formula	space group	system	theory	remark	result	experimental value
Cd5S3SeTe	R3m, #160	at 2 GPa	DFT-PBEsol	-	mean density of states in a window of roughly ±0.2 eV centred on EF 0.146 states/eV per atom	-
Fe8Al2Si	C2/m	spins ferromagnetic	DFT-r2SCAN	doubtful: it includes the strain energy of another functional's geometry	heat of formation -0.09 eV per atom	-
BaPbTeO6	P312, #149	-	r2SCAN+D3(BJ)	-	electron band mass 0.47 m₀	-
CaZrSO6	P312, #149	-	PET-OMat-S (machine-learned potential)	without LO-TO splitting	ω_max(Γ) 723 cm-1	-
GeAs4S7	P-3m1, #164	-	r2SCAN+rVV10	-	D_calc 4.103 g/cc; mean distance to the closest neighbouring atom 2.540 angstrom; unit-cell parameter a 3.634 angstrom; c-axis lattice parameter 21.12 angstrom; mean As-site bond distance (CN = 6) 2.591 angstrom	-
RaZn2P2	P-3m1	-	TM	-	computed smallest direct gap 0.761 eV	-
C14H16Cl2N2O6	P-1, #2	(100)-plane biaxial strain: +1.2%	PET-MAD-S 1.6+D3(BJ) (machine-learned potential)	-	V/N 9.7 Å^3/atom	unstrained C14H16Cl2N2O6 (P-1): volume 9.91 Å³/atom (180 K, diffraction)
In3AlN3As	Pm, #6	(100)-plane biaxial strain: -1.2%	DFT-PBEsol	-	V/N 16.5 Å^3/atom	-
Cr2Ru	Fd-3m, #227	-	optB88-vdW	-	mean density of states in a window of roughly ±0.2 eV centred on EF 0.764 states/eV per atom	-
C7H10O5	P21, #4	-	rVV10	-	computed bandgap energy 4.27 eV	-
Y2InGaAl3P7	Cm	-	DFT-r2SCAN	-	heat of formation -0.73 eV per atom	-
CsCl-type SrSe	Pm-3m, #221	-	DFT-HSE06	-	computed bandgap energy 2.18 eV	SrSe (phase not stated): band gap 3.81 eV (2 K, indirect, X-Γ)
SrMgPt2Si2	P-3m1, #164	-	DFT (LDA)	doubtful: it includes the strain energy of another functional's geometry	heat of formation -0.85 eV per atom	-
Pb4STe3	R-3m, #166	R3m ordering, 25% unlike pairs	DFT-PBEsol	-	ΔE relative to the R-3m configuration 0.088 meV per atom	-
MgAlInHfO6	R3, #146	-	DFT-PBEsol	doubtful: two programs disagree under PBEsol	hole effective mass mh* harmonically averaged over directions 2.929 m₀	-
Ta2Nb2MoP5	P-6m2, #187	-	PET-OMat-S (machine-learned potential)	-	V/N 15.7 Å^3/atom	-
AgIn5	I4/mcm, #140	-	HSEsol	doubtful	mean density of states in a window of roughly ±0.4 eV centred on EF 0.309 states/eV per atom	-
NpSn3	P4/mmm, #123	-	PBEsol+SOC	-	net magnetization 0.00 μB/atom	-
MnS6F2	C2/m, #12	in the ferromagnetic phase	DFT (LDA)	-	heat of formation -0.68 eV per atom	-
SnGeSi4	P-3m1, #164	-	HSE12	doubtful	computed bandgap energy 0.46 eV	-
tetragonal CaWO4	-	(100)-plane biaxial strain: +3%	DFT-r2SCAN	-	V/N 13.5 Å^3/atom	unstrained CaWO4 (I41/a): volume 13.04 Å³/atom (298 K, diffraction)
CaY2Pt3	P4/mmm, #123	-	PET-OMat-S (machine-learned potential)	without LO-TO splitting	ω_max(Γ) 205 cm-1	-
CaAu4Hg2	I4/mmm, #139	-	DFT-r2SCAN	-	V/N 21.0 Å^3/atom	-
MgCdZnSnS4	I-4, #82	-	DFT-HSE06	-	V/N 25.0 Å^3/atom	-
TiCoPtZn	F-43m, #216	using the TiCoNiZn cell parameters	GAM	-	elastic modulus C12 215.7 GPa; elastic modulus C44 153.8 GPa; highest spin moment of any atom 1.050 Bohr magnetons; ν_VRH 0.330; polycrystalline longitudinal elastic wave velocity vl 5.534 km s⁻¹; speed of sound (shear waves, polycrystal) 2.787 km s⁻¹	-
YInRu2O7	Imma, #74	-	SevenNet-l3i5 (machine-learned potential)	not the ground state	lowest zone-centre optic mode frequency (negative when imaginary) 62.40 cm-1	-
In5C3As	P63mc, #186	-	DFT (LDA)	-	mean density of states in a window of roughly ±0.4 eV centred on EF 0.141 states/eV per atom	-
Sn3As4	P-43m, #215	at 3 GPa	DFT-r2SCAN	-	electron band mass 0.27 m₀	-
Ti4AuZn3	P4/mmm, #123	-	DFT-PBEsol	without LO-TO splitting	ω_max(Γ) 248 cm-1	-
Fe5Si	P-3m1, #164	-	WC	-	heat of formation -0.24 eV per atom	-
C14H12O8S4	P-1, #2	-	PET-OMAD-S+D3(BJ) (machine-learned potential)	-	V/N 10.6 Å^3/atom	volume 11.43 Å³/atom (100 K, diffraction)
MoTlBr6	Fm-3m	-	WC	-	V/N 46.1 Å^3/atom	-